Calculations on Bi2MnTe4 (C2/m) with HSE06 hybrid DFT yield a computed VBM–CBM gap of 1.4 eV. When Bi2MnTe4 (R-3m) is measured, the band gap is 0.17 eV (single crystal, 30 K, infrared interband onset).